Computed values

Task: estimate the DFT-r2SCAN result for zircon-type LuVO₄ in I4₁/amd, #141.
Answer: mean phonon frequency ⟨ω⟩ for Lu atoms 127 cm⁻¹, mean phonon frequency ⟨ω⟩ for V atoms 435 cm⁻¹ and mean phonon frequency ⟨ω⟩ for O atoms 438 cm⁻¹

Q: What does r2SCAN+rVV10 give for BaSr2CaSe4 in P2/m?
A: The Ba root mean square displacement (1D RMSD) at 0 K is 0.038 Å, the Sr root mean square displacement (1D RMSD) at 0 K is 0.043 Å, the Ca root mean square displacement (1D RMSD) at 0 K is 0.056 Å and the Se root mean square displacement (1D RMSD) at 0 K is 0.045 Å.

Task: estimate the DFT-r2SCAN result for ZnP₂ in Pna2₁, #33.
Answer: calculated band gap 1.66 eV
Experiment gives ZnP2 (P41212) a band gap of 2.21 eV (optical spectra).

Task: estimate the HSE06 + SOC result for TcP₃ in Pnma, #62.
Answer: intrinsic Seebeck coefficient along the a axis at 600 K -201 uV/K, intrinsic Seebeck coefficient along the a axis at 900 K -93 uV/K, intrinsic S_bb(600 K) -8 uV/K, intrinsic S_bb(900 K) -92 uV/K, Seebeck coefficient along c at zero doping and T = 600 K -103 uV/K and Seebeck coefficient along c at zero doping and T = 900 K -52 uV/K

Task: estimate the r2SCAN+rVV10 result for AsPO4 in Pnma (at 300 K).
Answer: lattice contribution to the thermal conductivity parallel to a 2.6 W m-1 K-1, lattice thermal conductivity along the b axis 7.1 W m-1 K-1 and κ_L,c 2.3 W m-1 K-1

Task: estimate the r2SCAN + SOC result for p-type carriers in CdZn₄Se₅ in R3m, #160.
Answer: S at carrier concentration 1e+18 cm⁻³ and T = 300 K 437 uV/K, S at carrier concentration 1e+19 cm⁻³ and T = 300 K 241 uV/K, S at carrier concentration 1e+20 cm⁻³ and T = 300 K 78 uV/K and S at carrier concentration 1e+21 cm⁻³ and T = 300 K 31 uV/K

Q: What does DFT-r2SCAN give for RbEu₂F₈ in C2/m, #12 (remark: without LO-TO splitting)?
A: The highest phonon wavenumber at q = 0 (without LO–TO splitting) is 397 cm⁻¹.

Q: What does r2SCAN+rVV10 give for Rb4La3CeSe8 in R-3m?
A: The mean phonon frequency ⟨ω⟩ for Rb atoms is 79 cm⁻¹, the mean phonon frequency ⟨ω⟩ for La atoms is 109 cm⁻¹, the mean phonon frequency ⟨ω⟩ for Ce atoms is 108 cm⁻¹ and the mean phonon frequency ⟨ω⟩ for Se atoms is 120 cm⁻¹.

Q: What does DFT-r2SCAN give for MgZn3Se4 in I-42m?
A: The avg. on-site spring constant k of Mg is 103 N/m, the avg. on-site spring constant k of Zn is 96 N/m and the avg. on-site spring constant k of Se is 132 N/m.

Q: What does DFT-r2SCAN give for La₂ZrS₅ in Pnma, #62?
A: The slope of ω(P) for the highest-energy phonon is 4.1 cm-1/GPa, the mode Grüneisen parameter of the highest-frequency phonon is 0.93, the smallest Gruneisen parameter of phonon modes at 50 cm-1 and above is 0.2 and the incompressibility is 75 GPa.

Task: estimate the r2SCAN+rVV10 result for Cd₃BeTe₄ in I-42m, #121.
Answer: avg. on-site spring constant k of Cd 79 N/m, avg. on-site spring constant k of Be 88 N/m and avg. on-site spring constant k of Te 114 N/m

Q: What does r2SCAN+rVV10 give for Ni₂SbTe₂ in P6₃/mmc, #194?
A: The mean phonon frequency ⟨ω⟩ for Ni atoms is 186 cm⁻¹, the mean phonon frequency ⟨ω⟩ for Sb atoms is 129 cm⁻¹ and the mean phonon frequency ⟨ω⟩ for Te atoms is 113 cm⁻¹.

Q: What does DFT-r2SCAN give for BeGeP₂ in I-42d, #122?
A: The C11 is 162 GPa, the C12 is 55.7 GPa, the C13 is 55.2 GPa, the C33 is 166 GPa, the C44 is 85.2 GPa and the C66 is 85.4 GPa.

Task: estimate the r2SCAN + SOC result for CB electrons in NaCl-type DyP (remark: The undoped crystal's own electrons and holes change the coefficient by 10 μV/K or more up to 10²⁰ per cm³ at 300 K, up to 10²⁰ at 600 K and up to 10²¹ at 900 K, and the second set's often at heavier doping and lower temperature too. Those values hang on the overlap, and on giving electrons and holes the same relaxation time. r2SCAN can close a real gap. In the DFT code and without spin-orbit coupling, HSE06 gives these bands no gap).
Answer: S at carrier concentration 1e+18 cm⁻³ and T = 300 K -4 uV/K, S at carrier concentration 1e+19 cm⁻³ and T = 300 K -4 uV/K, S at carrier concentration 1e+20 cm⁻³ and T = 300 K -6 uV/K and S at carrier concentration 1e+21 cm⁻³ and T = 300 K -14 uV/K

Q: What does r2SCAN+rVV10 give for SiSe in Cmc2₁, #36 (at 300 K)?
A: The median heat-carrier MFP is 26 nm, the median phonon group velocity (heat-carrying modes) is 3.1 km s⁻¹ and the median τ of heat-carrying phonons is 9.2 ps.

Task: estimate the DFT-r2SCAN result for monoclinic Y₂WO₆ (at 600 K).
Answer: lattice contribution to the thermal conductivity parallel to a 2.6 W m-1 K-1, lattice thermal conductivity along the b axis 3.1 W m-1 K-1 and κ_L,c 2.5 W m-1 K-1

Task: estimate the DFT-r2SCAN result for A7 P.
Answer: Drude plasma energy 3.2 eV, r.m.s. band velocity at the Fermi level 0.67 ×10⁶ m/s, electron–phonon coupling-weighted log-average phonon energy ħω_log 21 meV, Allen–Dynes root-mean-square phonon frequency ω_2 28 meV, Eliashberg function moment 2∫ω α²F(ω) dω 370 meV² and phonon energy at which the cumulative electron-phonon coupling λ(ω) reaches half its total 22 meV

Task: estimate the DFT-r2SCAN result for AgAlSeS in Cc, #9 (remark: signs depend on the cell's orientation).
Answer: SHG coefficient d31 -6.83 pm/V, SHG coefficient d32 6.48 pm/V, SHG coefficient d13 -3.14 pm/V, SHG coefficient d12 -0.72 pm/V, SHG coefficient d33 -0.52 pm/V and SHG coefficient d11 -0.21 pm/V

Q: What does r2SCAN+U give for Co₂P₂O₇ in P2₁/c, #14?
A: The rms displacement of O along the a axis at 298 K is 0.099 Å, the root mean square displacement (RMSD) of O along the crystallographic b axis at 298 K is 0.098 Å and the u_rms of O along c at 298 K is 0.101 Å.

Q: What does DFT-r2SCAN give for LaAgO2 in R-3m?
A: The static k value is 11.5.

Q: What does r2SCAN + SOC give for p-type carriers in NaHF₂ in R-3m, #166 (remark: The holes are so heavy that they may hop rather than move in bands, which the calculation assumes)?
A: The S at carrier concentration 1e+18 cm⁻³ and T = 900 K is 960 uV/K, the S at carrier concentration 1e+19 cm⁻³ and T = 900 K is 762 uV/K, the S at carrier concentration 1e+20 cm⁻³ and T = 900 K is 563 uV/K and the S at carrier concentration 1e+21 cm⁻³ and T = 900 K is 365 uV/K.

Task: estimate the HSE06 + SOC result for p-type carriers in Y(CN₂)F in P2₁/m, #11.
Answer: S at carrier concentration 1e+18 cm⁻³ and T = 900 K 734 uV/K, S at carrier concentration 1e+19 cm⁻³ and T = 900 K 536 uV/K, S at carrier concentration 1e+20 cm⁻³ and T = 900 K 341 uV/K and S at carrier concentration 1e+21 cm⁻³ and T = 900 K 171 uV/K

Task: estimate the DFT-r2SCAN result for G-phase Ti₆Co₁₆Si₇.
Answer: Ti root mean square displacement (1D RMSD) at 298 K 0.072 Å, Co root mean square displacement (1D RMSD) at 298 K 0.059 Å and Si root mean square displacement (1D RMSD) at 298 K 0.063 Å

Task: estimate the r2SCAN + SOC result for p-type carriers in BaMo₂O₄(PO₄)₂ in P2₁/c, #14 (remark: The holes are so heavy that they may hop rather than move in bands, which the calculation assumes).
Answer: S at carrier concentration 1e+18 cm⁻³ and T = 900 K 843 uV/K, S at carrier concentration 1e+19 cm⁻³ and T = 900 K 644 uV/K, S at carrier concentration 1e+20 cm⁻³ and T = 900 K 446 uV/K and S at carrier concentration 1e+21 cm⁻³ and T = 900 K 246 uV/K

Task: estimate the DFT-r2SCAN result for half-Heusler ZrNiSn.
Answer: Zr root mean square displacement (1D RMSD) at 0 K 0.034 Å, Ni root mean square displacement (1D RMSD) at 0 K 0.039 Å and Sn root mean square displacement (1D RMSD) at 0 K 0.033 Å

Q: What does HSE06 + SOC give for p-type carriers in CaAg₂V₄O₁₂ in P4/nbm, #125 (remark: The holes are so heavy that they may hop rather than move in bands, which the calculation assumes)?
A: The maximum S²σ/τ at 300 K is 4.3 ×10¹⁰ W/(m K² s), the maximum S²σ/τ at 600 K is 5.4 ×10¹⁰ W/(m K² s) and the maximum S²σ/τ at 900 K is 5.1 ×10¹⁰ W/(m K² s).

Q: What does r2SCAN + SOC give for p-type carriers in TlSn₂Br₅ in I4/mcm, #140?
A: The S at carrier concentration 1e+18 cm⁻³ and T = 900 K is 775 uV/K, the S at carrier concentration 1e+19 cm⁻³ and T = 900 K is 577 uV/K, the S at carrier concentration 1e+20 cm⁻³ and T = 900 K is 379 uV/K and the S at carrier concentration 1e+21 cm⁻³ and T = 900 K is 182 uV/K.

Q: What does DFT-r2SCAN give for ScTaO₄ in Pnc2, #30 (remark: signs depend on the cell's orientation)?
A: The piezoelectric strain tensor component d15 is 6.2 pC/N, the piezoelectric strain tensor component d24 is 27.8 pC/N, the piezoelectric strain tensor component d31 is -2.4 pC/N, the piezoelectric strain tensor component d32 is 1.4 pC/N and the piezoelectric strain tensor component d33 is 5.0 pC/N.

Task: estimate the DFT-HSE06 result for CaMn₂F₆ in P4₂/mnm, #136.
Answer: high-frequency dielectric constant ε_∞ 2.16, refr. index 1.47, linear birefringence 0.030, sub-bandgap reflectance 0.036 and electronic dipole polarizability 8.39 Å³ per formula unit

Task: estimate the r2SCAN + SOC result for p-type carriers in TaS₄ in C2/c, #15 (remark: The undoped crystal's own electrons and holes change the coefficient by 10 μV/K or more up to 10¹⁸ per cm³ at 600 K and up to 10¹⁹ at 900 K, and the second set's often at heavier doping and lower temperature too. Those values hang on the gap, and on giving electrons and holes the same relaxation time. r2SCAN usually makes a gap too narrow. HSE06 gives these bands a gap of 1.29 eV).
Answer: S at carrier concentration 1e+18 cm⁻³ and T = 900 K 53 uV/K, S at carrier concentration 1e+19 cm⁻³ and T = 900 K 339 uV/K, S at carrier concentration 1e+20 cm⁻³ and T = 900 K 315 uV/K and S at carrier concentration 1e+21 cm⁻³ and T = 900 K 118 uV/K

Task: estimate the DFT-r2SCAN result for aluminogermanate sodalite Li₄Al₃Ge₃O₁₂I.
Answer: avg. on-site spring constant k of Li 53 N/m, avg. on-site spring constant k of Al 469 N/m, avg. on-site spring constant k of Ge 632 N/m, avg. on-site spring constant k of O 302 N/m and avg. on-site spring constant k of I 30 N/m

Task: estimate the DFT-r2SCAN result for Sn(SeO₃)₂ in P2₁/c, #14.
Answer: avg. on-site spring constant k of Sn 412 N/m, avg. on-site spring constant k of Se 537 N/m and avg. on-site spring constant k of O 246 N/m